Within TM, HfZr3P2 (I4mm) (on the lattice of HfTi3P2) is found to have a density of electronic states g(E) within roughly 0.2 eV on either side of the Fermi level of 0.472 states/eV per atom.

Within PET-OMat-S (machine-learned potential), Ba2AgAuAsP (Cm) is found to have a formation enthalpy of -0.83 eV per atom.

ZnAlInO4 (Imma) was studied in TASK, where its average electron effective mass equals 0.32 m₀.

Ba2RuRhSi2 (P-4m2) was studied in DFT (r2SCAN) (remark: doubtful: it relaxed to a cell whose proportions differ from the given one's by over 8%), where its average volume per atom equals 28.9 Å³ per atom.

Within hybrid DFT (HSE06), MgCdSe2 (I41/amd) is found to have a crystal density of 5.607 g/cm3, a mean NN distance of 2.745 Å, a cell length a of 5.583 Å, a cell parameter along the c axis of 11.20 Å and a mean Se–neighbor distance (6 nearest neighbors) of 2.795 Å.

Within DFT (PBEsol), SrMgPd2 (R-3m) is found to have a ρ(300 K) of 10.9 μΩ-cm.

Within PET-OMat-S (machine-learned potential), NbCoIrSi2 (I-4m2) is found to have a Hill shear modulus of 75.93 GPa, a Young's modulus (Voigt–Reuss–Hill average) of 202.5 GPa, a c11 of 297.4 GPa, a c12 of 138.5 GPa, a c13 of 150.3 GPa and a c33 of 360.2 GPa.

Within DFT (r2SCAN), CdZn6Se7 (R3m) is found to have a theoretical energy gap of 1.43 eV.

Within r2SCAN+rVV10, MgThI2Br4 (C2/m) (remark: doubtful: it includes the strain energy of another functional's geometry) is found to have an energy relative to the composition-weighted average of MgThI6 and MgThBr6 in their P-31m forms of 3.820 meV atom⁻¹.

Within r2SCAN+SOC, MgZr3Ir2NiAl2 (Amm2) is found to have an average volume per atom of 17.2 Å³ per atom.

PbB2GeO6 (R-3) was studied in DFT (PBEsol), where its Debye temperature derived from elastic moduli equals 462.8 K.

CaZn2GaSi (I4mm) was studied in DFT (PBEsol) (remark: without LO-TO splitting), where its ω_max(Γ) equals 357 cm^-1.

Within DFT (r2SCAN), B5N3PAs (Imm2) (+3% biaxial strain in the (100) plane) is found to have an average volume per atom of 8.8 Å³ per atom.

RbLaO2 (R-3m) was studied in DFT (LDA), where its theoretical smallest valence-to-conduction band gap at the same k-point equals 3.195 eV.

Mo3S3Se2Te (Cm) was studied in rVV10 (remark: doubtful), where its average electron effective mass equals 0.69 m₀.

Within DFT (r2SCAN), Mg6ZnO7 (Immm) is found to have a direction-averaged lattice contribution to the thermal conductivity at 300 K of 21.68 W/(m K) and an isotopically pure lattice thermal conductivity κ_pure at 300 K, averaged over x, y and z of 22.81 W/(m K).

Ge6SSeTe4 (P3m1) was studied in rVV10, where its cell length a equals 4.164 Å, its cell parameter along the c axis equals 21.75 Å, its crystal density equals 5.375 g/cm3 and its mean NN distance equals 2.798 Å.

Rb2NaRhI4Br2 (C2/m) (at 2 GPa) was studied in AM05, where its average volume per atom equals 33.3 Å³ per atom.

Ba2TcH7 (Cm) (+2.25% shear strain between [001] and [010]) was studied in hybrid DFT (HSE06), where its theoretical energy gap equals 2.67 eV.

Within hybrid DFT (HSE06), NbWC (P3m1) (remark: doubtful: it includes the strain energy of another functional's geometry) is found to have a formation enthalpy of -0.38 eV per atom.

Within MS2, LiCuGa2Se4 (I-42m) (remark: doubtful: it includes the strain energy of another functional's geometry) is found to have a formation enthalpy of -0.68 eV per atom.

Sr2PdPtH8 (C2/m) was studied in DFT (PBEsol), where its static dielectric constant κ equals 12.4.

MgTaCo2 (P4/mmm) was studied in hybrid DFT (HSE06), where its density of electronic states g(E) within roughly 0.2 eV on either side of the Fermi level equals 0.347 states/eV per atom, its spin polarization near E_F equals -12.90 % and its largest local magnetic moment (spin contribution) equals 1.578 μB.

Within DFT (PBEsol), LuCu2GaS4 (I-4) is found to have a theoretical smallest valence-to-conduction band gap at the same k-point of 1.383 eV.

Within r2SCAN0, Na3AgF3Br (Pm-3m) is found to have a theoretical energy gap of 4.76 eV.

Within PBEsol+D3(BJ), Ba4AsP11 (P1) is found to have an average volume per atom of 23.4 Å³ per atom.

Within SevenNet-l3i5 (machine-learned potential), V6MoRh (Cmmm) is found to have a softest optical mode frequency at q = 0 (negative if unstable) of 83.87 cm^-1.

Experiment gives unstrained CuSiO3 (dehydrated dioptase, R-3) a band gap of 3.52 eV (powder, 300 K, UV-VIS reflectance). CuSiO3 (Pmma) (-0.5% biaxial strain in the (001) plane) was studied in HSE06+D3(BJ) (remark: not the ground state), where its theoretical energy gap equals 3.82 eV.

Within DFT (PBEsol), pyrochlore Lu2Hf2O7 (Fd-3m) (remark: without LO-TO splitting) is found to have an ω_max(Γ) of 795 cm^-1.

SnGeSi8 (R3m) was studied in PET-MAD-S 1.6 (machine-learned potential), where its softest optical mode frequency at q = 0 (negative if unstable) equals 51.73 cm^-1, its direction-averaged lattice contribution to the thermal conductivity at 300 K equals 45.30 W/(m K), its κ_ph(300 K) perpendicular to the c axis equals 58.05 W/(m K), its phonon thermal conductivity along the c-axis at 300 K equals 19.78 W/(m K) and its isotopically pure lattice thermal conductivity κ_pure at 300 K, averaged over x, y and z equals 50.75 W/(m K).

In6N2PAs3 (P3m1) was studied in DFT (LDA), where its density of electronic states g(E) within roughly 0.4 eV on either side of the Fermi level equals 0.106 states/eV per atom.

MnCoAl4 (P4/mmm) was studied in MACE-MPA-0 (machine-learned potential), where its Γ-point frequency of the computational cell's topmost phonon branch equals 419.6 cm^-1.